First-principles data

Within PBEsol0, Pt3Si3Ti2Zr (P3m1) (-2% biaxial strain in the (0001) plane) is found to have a calculated energy band gap of 2.36 eV.

Within HSE06, C6Si3Ta2Ti (P3m1) (+1.2% shear strain between [0001] and [11-20]) is found to have a calculated energy band gap of 0.00 eV.

fcc Li was studied in SCAN, where its calculated energy band gap equals 0.00 eV. As measured, Li (bcc, Im-3m) has a band gap of 0 eV (a metal, no gap).

Within optB88-vdW, Mo4AlSnC2 (P-6m2) is found to have a calculated energy band gap of 0.00 eV.

Within HSE06, C4SiTiV2 (P3m1) (+0.75% uniaxial strain along [0001]) is found to have a calculated energy band gap of 0.00 eV.

Within HSE06, MgZnO2 (Pmmn) (at 8 GPa) is found to have a calculated energy band gap of 4.49 eV. Experimentally, MgZnO2 (alloy, P63mc) has a band gap of 4.5 eV (film).

AlGaIn2P4 (R3m) was studied in PBE0+SOC, where its calculated energy band gap equals 2.42 eV. Measurements on Al0.25Ga0.25In0.5P (alloy, F-43m) find a band gap of 2.25 eV (disordered alloy, at direct-indirect crossover composition).

Within HSE12s, KGaGe (P63/mmc) is found to have a calculated energy band gap of 0.63 eV.

BNaO2 (C2/c) was studied in r2SCAN+D3(BJ), where its calculated energy band gap equals 5.97 eV.

Within LDA, CLaSnTi2 (P4/mmm) is found to have a calculated energy band gap of 0.00 eV.

SeSn4Te5Zn2 (P3m1) was studied in HSE06, where its calculated energy band gap equals 0.00 eV.

Within HSEsol, Al3Ti (Fmmm) is found to have a calculated energy band gap of 0.00 eV. Experiment gives Al3Ti (phase not stated) a band gap of 0 eV (metallic, no gap).

CaCu2Ni (R3m) was studied in HSE06, where its calculated energy band gap equals 0.00 eV.

Y2Sc2AlN5 (R-3m) was studied in GW (G₀W₀@r2SCAN), where its calculated energy band gap equals 0.95 eV.

Within WC, PtRu (P4/nmm) is found to have a calculated energy band gap of 0.00 eV.

Within r2SCANh+SOC, Ba2CuAgCd2S5 (Cm) is found to have a calculated energy band gap of 2.02 eV.